Computed values

Within SevenNet-l3i5 (machine-learned potential), Zn3STe2 [I-4m2] (remark: without LO-TO splitting) is found to have an ω_max(Γ) of 250 cm-1.
Hf2TiC3 [P-3m1] was studied in PET-MAD-S 1.6 (machine-learned potential) (remark: without LO-TO splitting), where its ω_max(Γ) equals 681 cm-1.
Within SevenNet-0 (machine-learned potential), zinc germanium dinitride [R3m] (remark: without LO-TO splitting) is found to have an ω_max(Γ) of 741 cm-1. When ZnGeN2 (Pna21) is measured, the highest zone-centre phonon is 785.9 cm⁻¹ (single crystal, polarized micro-Raman).
Ti4InC2Sb [P-6m2] was studied in PET-MAD-S 1.6 (machine-learned potential) (remark: without LO-TO splitting), where its ω_max(Γ) equals 594 cm-1.
TaNbP2 [Pmm2] was studied in PET-OMAD-S (machine-learned potential) (remark: without LO-TO splitting), where its ω_max(Γ) equals 387 cm-1.
Si3Ge2Sn [Imm2] was studied in PBEsol (remark: without LO-TO splitting), where its ω_max(Γ) equals 452 cm-1.
Within PET-MAD-S 1.6 (machine-learned potential), Pt6STe5 [Cm] (remark: without LO-TO splitting) is found to have an ω_max(Γ) of 289 cm-1.
Within PET-OMat-S (machine-learned potential), PdNiGe2 [Pmn21] (remark: without LO-TO splitting) is found to have an ω_max(Γ) of 254 cm-1.
Fe3Ni2 [Fmmm] was studied in PBE (remark: without LO-TO splitting), where its ω_max(Γ) equals 299 cm-1.
Within Stillinger-Weber (force field), Zn5S2Se2Te [Imm2] (remark: without LO-TO splitting) is found to have an ω_max(Γ) of 432 cm-1.
Within PET-OMat-S+D3(BJ) (machine-learned potential), SnGeSb4Se8 [Cm] (remark: without LO-TO splitting) is found to have an ω_max(Γ) of 210 cm-1.
ScInN2 [R-3m] was studied in MACE-MPA-0+D3(BJ) (machine-learned potential) (remark: without LO-TO splitting), where its ω_max(Γ) equals 571 cm-1.
TiReFeCo [P4mm] was studied in LDA (remark: without LO-TO splitting), where its ω_max(Γ) equals 286 cm-1.
PbCdSeTe [R3m] was studied in SevenNet-0 (machine-learned potential) (remark: without LO-TO splitting), where its ω_max(Γ) equals 131 cm-1.
Within PET-MAD-S 1.6+D3(BJ) (machine-learned potential), SnPtS4 [P2/m] (remark: without LO-TO splitting) is found to have an ω_max(Γ) of 338 cm-1.
InAl4P5 [R3m] was studied in PET-OMAD-S+D3(BJ) (machine-learned potential) (remark: without LO-TO splitting), where its ω_max(Γ) equals 475 cm-1.